Crystal; Symmetry; Case; Theory; Remark; Result; lab value
HfVInC; P-3m1; on the lattice of TiVInC; DFT-LDA; -; computed E_gap 0.0 eV; -
rhombohedral ordered CdS0.5Se0.25Te0.25; #160; -; mBJ; -; computed minimum direct energy gap 1.165 eV; -
trigonal Cd5ZnS5Se; #156; -; vdW-DF3-opt1; doubtful: it includes the strain energy of another functional's geometry; formation energy -0.7 eV/atom; -
anti-ReO3 tricopper nitride; -; under biaxial strain of +0.75% in the (001) plane; PBEsol+U; without LO-TO splitting; highest-frequency Γ mode without LO–TO splitting 692 cm⁻¹; Cu3N (cubic anti-ReO3, Pm-3m): highest zone-centre phonon 629.1 cm⁻¹ (film, FTIR reflectivity and transmissivity)
Ca2HgZnSe4; R3m; -; GGA-PBEsol; without LO-TO splitting; highest-frequency Γ mode without LO–TO splitting 261 cm⁻¹; -
orthorhombic ordered Zr0.5Ti0.5N; #59; -; r2SCAN meta-GGA; -; "average DOS within approximately ±0.2 eV of the Fermi level 0.379 states/eV per atom; Voigt–Reuss–Hill shear modulus 167.7 GPa; VRH Young's modulus 416.5 GPa; Poisson's ratio (Hill) 0.242; speed of sound (longitudinal, polycrystalline) 8.783 km s⁻¹; transverse elastic wave velocity in the polycrystal 5.127 km s⁻¹"; -
monoclinic Li2Ba2ZrS5; #12; under biaxial strain of +0.5% in the (001) plane; WC; -; computed minimum direct energy gap 1.120 eV; -
tetragonal VTaSi; #129; -; PET-OMAD-S (machine-learned potential); without LO-TO splitting; highest-frequency Γ mode without LO–TO splitting 410 cm⁻¹; -
rhombohedral CaPtAl2; #160; -; PET-OMat-S (machine-learned potential); -; average volume per atom 22 Å³/atom; -
hexagonal YTlSSe; #187; -3.6% strain applied along the [0001] axis; PET-MAD-S 1.6 (machine-learned potential); -; lowest zone-center optical phonon frequency (negative if imaginary) 35.87 cm⁻¹; -
triclinic Cu2GaAlOSe3; #1; -; r2SCANh; -; computed minimum direct energy gap 1.214 eV; -
tetragonal Hf4NiSi; #97; -; r2SCAN meta-GGA; -; "average DOS within approximately ±0.2 eV of the Fermi level 1.022 states/eV per atom; direction-averaged ωp 3.081 eV; Drude ħω_p (ab-plane component) 2.798 eV; c-axis unscreened plasma energy 3.580 eV; ρ × λ (directional average) 15.15 10⁻¹⁶ Ω m²; bulk resistivity × MFP, basal plane 16.18 10⁻¹⁶ Ω m²"; -
orthorhombic Hf2ZrPd3Zn6; #44; -; TM; doubtful: it includes the strain energy of another functional's geometry; formation energy -0.4 eV/atom; -
hexagonal Fe3Sn; -; under biaxial strain of -1.2% in the (0001) plane; r2SCAN meta-GGA; -; "a-axis length 5.416 Å; unit-cell parameter c 4.382 Å; theoretical density 8.539 g cm⁻³; mean nearest-neighbour (NN) spacing 2.528 Å; d_min(Sn–first shell) 2.712 Å; maximum first-shell bond length around tin 2.775 Å"; unstrained Fe3Sn (hP8, P63/mmc): a = 5.46 Å
RbNaPtC2; P3m1; -; HSE06 hybrid DFT; -; formation energy -0.1 eV/atom; -
GdSc3In2N6; P3m1; -; PET-OMat-S (machine-learned potential); without LO-TO splitting; highest-frequency Γ mode without LO–TO splitting 599 cm⁻¹; -